Computed values

DFT (PBE) predicts that AgCuS (No. 63) (at a (001) biaxial strain of +1.5%) has a lattice constant a of 4.033 Å, a lattice constant b of 6.940 Å and a lattice constant c of 8.354 Å. In the lab, AgCuS (Cmcm) shows a = 4.06, b = 6.66, c = 7.99 Å (diffraction, on the paper's own axes). DFT (PBE) predicts that a BaCd2Sb2(10-11) slab (No. 164) (slab thickness = 11.2 Å) has a surface energy of 0.3 J/m2. DFT (r2SCAN) predicts that a neutral Ga vacancy (site 2 of 4) in InGa4AlP6 (P3m1) (36-atom cell) has a largest spin moment on one atom of 0.317 μB. PET-OMat-S (machine-learned potential) gives phosphorus incorporated on the sulfur sublattice (site 1 of 4) in NbMo3S8 (No. 25) (on 1 of 16 sublattice sites) (remark: doubtful: it includes the strain energy of another functional's geometry) a substitution energy of 1.7 eV.